Computed values

Hf substituting for Zr in ZrRuRhGa in F-43m (1 in 8) was studied in hybrid DFT (HSE06), where its substitutional energy equals -0.1 eV.
the (110) Zr₈N₂O₃ surface in C2/m, no. 12 (16.4 Å thick layer) was studied in MACE-MPA-0 (machine-learned potential), where its surface energy γ equals 1.7 J/m^2.
Within hybrid DFT (HSE06), a neutral Pd vacancy in Sr3PdGa3 in P-1 (28-atom cell, from the pure elements) (remark: doubtful: it includes the strain energy of another functional's geometry) is found to have a ΔEf of 2.2 eV.
Within DFT (PBEsol), a film with its surfaces parallel to the (101̄0) planes of MgRh₂ (approximately 13 Å thick, with In on the outermost Mg sites) is found to have an electron work function of 4.6 eV.
Within SOGGA, Ti₄C₂PSe in P6̄m2, no. 187 (remark: doubtful: it includes the strain energy of another functional's geometry) is found to have an enthalpy of formation of -1.1 eV atom⁻¹.
the (110) TiAuZn₂ surface in F4̄3m, no. 216 (4.4 Å thick layer) was studied in DFT (PBEsol), where its surface energy γ equals 1.4 J/m^2.
Within WC, ordered FeSi₁.₇₅Ge₀.₂₅ in Imm2, no. 44 (remark: doubtful: it includes the strain energy of another functional's geometry) is found to have an enthalpy of formation of -0.2 eV atom⁻¹.
the (101̄0) Zr₂PdAl₃ surface in P6₃/mmc, no. 194 (4.6 Å thick layer) was studied in DFT (PBEsol), where its electron work function equals 3.9 eV.
A neutral missing In atom in Ta₂Ru₃In in P4/mmm, no. 123 (relative to the pure elements, supercell of 24 atoms) was studied in PET-OMAD-S (machine-learned potential), where its ΔEf equals 1.3 eV.
A neutral missing Zr atom (next to 3 Se and 3 Te) in HfZr₂Se₃Te₃ in P3m1, no. 156 (relative to the pure elements, supercell of 36 atoms) was studied in optB88-vdW (remark: doubtful: it includes the strain energy of another functional's geometry), where its ΔEf equals 4.9 eV.
A Sb-for-Cu substitution in chalcopyrite copper gallium telluride in I4̄2d, no. 122 (on 1 of 8 sublattice sites) was studied in r2SCAN+SOC (remark: doubtful: it includes the strain energy of another functional's geometry), where its substitutional energy equals 3.3 eV.
Within hybrid DFT (HSE06), As substituting for Se in Sn3Ge4SeTe6 in R3m (1 in 4) (remark: doubtful: it includes the strain energy of another functional's geometry) is found to have a substitutional energy of 0.9 eV.
open-framework silicon (Si24) was studied in DFT (PBEsol), where its K0 equals 82 GPa. In the lab, it shows a bulk modulus of 91 GPa (powder, synchrotron X-ray diffraction in a diamond anvil cell).
Within LC-ωPBE, N substituting for O (site 2 of 2) in CuAsO4 in C2/c (12.5% N) (remark: doubtful) is found to have a computed largest eigenvalue gap in the neighborhood of the Fermi level of 7.620 eV.
Within hybrid DFT (HSE06), the (001) surface of ScNi4As2 in P42/mnm (5.6 Å film) is found to have a near-Fermi-level density of states (DOS, window half-width ≈ 0.2 eV) of 0.548 states/eV per atom.
Within HLE16, an I-for-Po substitution in ThOPo in P4/nmm, no. 129 (on 1 of 8 sublattice sites) is found to have a computed largest eigenvalue gap in the neighborhood of the Fermi level of 0.553 eV and a computed E_LUMO − E_HOMO of 0.000 eV.
Within HISS, the (100) ZrAu₂ surface in I4/mmm, no. 139 (7.1 Å thick layer) (remark: doubtful: it includes the strain energy of another functional's geometry) is found to have a surface energy γ of 2.0 J/m^2.
A K-for-Ba substitution (next to 4 Al and 8 Ga) in ordered BaGa₁.₅Al₀.₅ in Fmmm, no. 69 (on 1 of 8 sublattice sites) was studied in DFT (PBEsol), where its near-Fermi-level density of states (DOS, window half-width ≈ 0.4 eV) equals 0.640 states/eV per atom.
Within DFT (PBEsol), a neutral missing S atom (site 2 of 3) in Ba₂VS₄ in P2₁/m, no. 11 (relative to the pure elements, supercell of 28 atoms) is found to have a ΔEf of 3.6 eV.
Within DFT (r2SCAN), a Sb-for-Sn substitution (site 1 of 4) in Au₃CuSn₄ in P3̄m1, no. 164 (on 1 of 24 sublattice sites) is found to have a near-Fermi-level density of states (DOS, window half-width ≈ 0.4 eV) of 0.344 states/eV per atom.
Within DFT (PBEsol), ZrNbO₄F in C2/m, no. 12 is found to have a volume per atom of 18 Å³/atom.
Within HSEsol, the (100) face of Cs₂UO₄ (cesium uranate) in I4/mmm, no. 139 (6.6 Å thick layer) (remark: doubtful: it includes the strain energy of another functional's geometry) is found to have a surface energy γ of 0.5 J/m^2.
the (100) YbGa₂Al₂ surface in I4/mmm, no. 139 (6.2 Å thick layer) was studied in TM (remark: doubtful: the cell isn't fully relaxed), where its electron work function equals 4.3 eV.
the (112̄0) LaYSeS surface in R3m, no. 160 (8.0 Å thick layer) was studied in DFT (LDA) (remark: doubtful: it includes the strain energy of another functional's geometry), where its surface energy γ equals 1.2 J/m^2.
Within r2SCAN+D3(BJ)-ATM, a neutral Pt-on-Se antisite (site 3 of 4) in Pt5S5Se4Te in P3m1 (45-atom cell) is found to have a near-Fermi-level density of states (DOS, window half-width ≈ 0.4 eV) of 0.182 states/eV per atom.
A film with its surfaces parallel to the (100) planes of Au₃InGaSb (thickness ≈ 8 Å, indices referred to the ordered cell, Al substituted for the outermost In) was studied in DFT (r2SCAN), where its electron work function equals 4.3 eV.
Hf₃SiN in Cmcm, no. 63 was studied in r2SCAN+SOC (remark: doubtful: it includes the strain energy of another functional's geometry), where its enthalpy of formation equals -1.2 eV atom⁻¹.
Within r2SCAN+rVV10, Mg₄Rh₂Ag₃ in P3̄m1, no. 164 (remark: doubtful: it includes the strain energy of another functional's geometry) is found to have an enthalpy of formation of -0.3 eV atom⁻¹.
A neutral Pd-on-Cr antisite in CrPd₉Cu₂ in P4/mmm, no. 123 (48-atom host supercell) was studied in DFT (PBEsol) (remark: not the ground state), where its near-Fermi-level density of states (DOS, window half-width ≈ 0.4 eV) equals 1.152 states/eV per atom, its DOS spin polarization near EF equals 17.14 % and its largest on-site spin moment equals 2.781 μB.
MnFe3PdNi in Pm was studied in DFT (r2SCAN) (remark: doubtful: a reported test of magnetic order or of stability may not show what is said of it), where its largest on-site spin moment equals 3.657 μB.
the (0001) Pt₄B surface in R3̄m, no. 166 (21.0 Å thick layer) was studied in hybrid DFT (HSE06), where its near-Fermi-level density of states (DOS, window half-width ≈ 0.2 eV) equals 0.507 states/eV per atom.
A film with its surfaces parallel to the (0001) planes of Mn₂Ga₂Si (~10 Å thick, indexed on the ordered crystal's axes) was studied in vdW-DF-cx, where its near-Fermi-level density of states (DOS, window half-width ≈ 0.2 eV) equals 0.580 states/eV per atom, its DOS spin polarization near EF equals 8.16 % and its largest on-site spin moment equals 2.723 μB.